r2SCAN gives Ni2Si [Pnma] (-0.75% biaxial strain in the (100) plane) a lattice constant a of 4.995 Å, a lattice constant b of 3.667 Å, a lattice constant c of 6.953 Å, a density of 7.588 g/cm³, a mean distance to the nearest neighbour of 2.286 Å and a shortest distance from Si to its first shell of neighbours of 2.271 Å. As measured, Ni2Si (Pnma) has a = 4.99, b = 3.72, c = 7.03 Å (diffraction, on the paper's own axes). As measured, unstrained Ni2Si (Pnma) has a density of 7.2 g/cm³ (290 K).
HSE06 predicts that thortveitite-type manganese pyroarsenate (NM calculation) has a calculated band gap of 0.32 eV.
r2SCAN gives Yb₄SiSe₃ [I4/mmm] (remark: doubtful: it includes the strain energy of another functional's geometry) an energy of formation of -1.68 eV/atom.
PBEsol predicts that ilmenite cadmium metastannate (uniaxial [1-100] strain of -2.4%) (remark: doubtful) has a hole mass (harmonic mean over directions) of 2.519 m_e.
SOGGA gives SnWMoS₆ [P3m1] a density of states within about 0.2 eV of the Fermi level of 0.272 states/eV per atom.
HSEsol+SOC gives ThBi [R-3m] a calculated band gap of 0.00 eV.
r²SCAN+D4 predicts that montroydite (mercuric oxide) [Pnma] (uniaxial [010] strain of -2.4%) has a mean electron mass of 1.34 m_e.
PBEsol predicts that PbSrBiSbO₆ [F-43m] has a calculated band gap of 1.26 eV.